| compound | space group | case | functional | remark | result | expt. |
|---|---|---|---|---|---|---|
| VMo2WSO7 | Cm | - | PBE+D3(BJ) | - | average distance from S to its 3 nearest neighbors 2.340 Å; average distance from O to its 3 nearest neighbors 2.021 Å | - |
| ordered Sn0.5Ge1.5SiN4 | Pm | Al_Ge (site 2 of 3), 1/6 substitution | GGA-PBE | doubtful: the moment doesn't fit the electron count, so bands are partly filled on this k-mesh | net spin magnetisation per cell 0.510 μ_B; largest on-site spin moment 0.121 μ_B | - |
| zirconium disilicide | - | film, in (001) orientation,, thickness ~9 Å, Ta replacing the outermost Zr atoms | HSE | - | calculated energy band gap 0.00 eV | - |
| MoCo2 | I41/amd | W substituting for Mo, under -1.2% of biaxial strain in the (001) plane, 1 in 8 | GGA-PBEsol | - | cell length a 4.572 Å; c lattice constant 6.586 Å; mean dopant-site bond length (CN = 16) 2.727 Å; relative change in mean atomic volume -0.002 % | - |
| alpha-lead(II) fluoride | - | (001) facet, slab thickness = 15.7 Å | AM05 | - | calculated smallest valence-to-conduction band gap at the same k-point 4.589 eV | bulk PbF2 (cubic, Fm-3m): band gap 5.0 eV |
| TiSiC2 | R3m | (11-20) facet, slab thickness = 6.4 Å | HSE03 | - | VBM depth below vacuum 4.52 eV | - |
| ordered In0.5Ga0.5P0.5As0.5 | Cm | Si_P (next to 3 Ga and 1 In), 1/8 substitution | GGA-PBE | - | cell length a 15.40 Å; b-axis lattice constant 4.083 Å; c lattice constant 7.201 Å; mean dopant-site bond length (CN = 4) 2.483 Å; relative change in mean atomic volume 0.352 % | - |
| Au4Cr | I4/m | (110) facet, slab thickness = 9.2 Å | GGA-PBE | - | E_surf 0.99 J m⁻² | - |
| ordered PbS0.5Te0.5 | C2/m | - | GGA-PBEsol | - | cell length a 7.507 Å; b-axis lattice constant 13.22 Å; c lattice constant 7.538 Å; ρ 8.118 g/cm³; average nearest-neighbour interatomic distance 2.975 Å; β (conventional cell) 109.6 degrees | - |
| IrTiSi2 | P2_1/m | (010) facet, slab thickness = 6.0 Å | GGA-PBEsol | - | average nearest-neighbour interatomic distance 2.408 Å; slab thickness d between the centres of the outermost atoms 4.332 Å; shortest nearest-neighbor distance 2.264 Å | - |
| diphosphorus triselenide | P2_1/c | nanosheet, number of layers: 1 | HSE | - | calculated smallest valence-to-conduction band gap at the same k-point 2.926 eV | - |
| Hf3ScN | Cmcm | - | PET-OMat-S (machine-learned potential) | - | Hill-averaged shear modulus G_H 64.98 GPa; Hill-averaged Young's modulus 163.0 GPa; highest phonon frequency at q = 0 for the cell used in the calculation 571.5 cm⁻¹; Poisson's ratio ν_H in the Hill approximation 0.254; aggregate compressional wave velocity V_P 4.301 km/s; transverse acoustic velocity v_T in polycrystalline form 2.470 km/s | - |
| calcium ruthenium trioxide | Pnma | - | GGA-PBE | - | calculated energy band gap 0.00 eV | band gap 0 eV (a metal, no gap) |
| Mo3NbSe8 | Imm2 | W_Mo (site 2 of 2), 1/6 substitution | r2SCAN+rVV10 | doubtful: the average over energy may be far from the value at the Fermi level itself, and can even change the other way | density of states within about 0.4 eV of the Fermi energy 0.256 states/eV per atom | - |
| PbSnI6 | R3 | sheet, 2 layers | HSE03 | - | electron affinity χ 5.32 eV | - |
| NiRuGe2 | P2_1 | (001) facet, slab thickness = 4.7 Å | GGA-PBE | doubtful: it includes the strain energy of another functional's geometry | E_surf 1.07 J m⁻² | - |
| TiAl3-type Pd3Ta | - | (100) facet, slab thickness = 5.9 Å | GGA-PBE | - | E_surf 2.14 J m⁻² | - |
| Nb4N5 | I4/m | (001) surface, 8.6 Å film | rev-vdW-DF2 | - | E_vac − E_F 3.62 eV | - |
| CuSnO2 | - | nanosheet | GGA-PBE | - | E_vac − E_F 5.15 eV | - |
| C49 hafnium disilicide | Cmcm | (001) facet, slab thickness = 7.3 Å | PW91 | - | density of states within about 0.2 eV of the Fermi energy 0.372 states/eV per atom | - |
| cadmium metastannate | - | film, in (0001) orientation,, approximately 15 Å thick, indexed in the ordered unit cell, with Zn on the outermost Cd sites | PBE+D3 | - | VBM depth below vacuum 6.90 eV | - |
| NaC | I41/acd | (110) surface, 7.2 Å film | PBE+D4 | doubtful: it includes the strain energy of another functional's geometry | E_surf 0.51 J m⁻² | - |
| AlB2-type scandium diboride | - | - | MACE-MPA-0 (machine-learned potential) | - | heat of formation -0.86 eV atom⁻¹ | formation enthalpy -307 kJ/mol (AlB2 type, solution calorimetry) |
| MoSeTe | P-3m1 | nanosheet, number of layers: 4 | DFT-LDA | - | electron affinity χ 3.94 eV | - |
| Ru2CrZr | P4/mmm | - | GGA-PBE | - | cell length a 3.167 Å; c lattice constant 6.205 Å; ρ 9.216 g/cm³; average nearest-neighbour interatomic distance 2.689 Å; shortest nearest-neighbor distance 2.651 Å | - |
| chromatite (calcium chromate) | - | - | TPSS | - | heat of formation -2.31 eV atom⁻¹ | formation enthalpy -1379 kJ/mol, or -2.382 eV/atom (298.15 K) |
| Li3PSe3S | Cm | - | SevenNet-0+D3(BJ) (machine-learned potential) | - | heat of formation -0.83 eV atom⁻¹ | - |
| beta-AlGaO3 | - | (100) facet, slab thickness = 5.8 Å | GGA-PBE | - | VBM depth below vacuum 6.79 eV | - |
| WTi | Cmmm | - | GGA-PBEsol | - | heat of formation -0.03 eV atom⁻¹ | - |
| GaInO3 | R-3 | - | MACE-MPA-0 (machine-learned potential) | - | atomic volume 11.5 Å^3/atom | GaInO3 (P63/mmc): volume 11.42 Å³/atom (diffraction) |
| TaTiSi2 | P-6m2 | (11-20) facet, slab thickness = 8.7 Å | GGA-PBEsol | - | density of states within about 0.2 eV of the Fermi energy 0.663 states/eV per atom | - |
| Hf2ZrCN2 | P3m1 | - | GGA-PBEsol | - | cell length a 3.223 Å; c lattice constant 7.883 Å | - |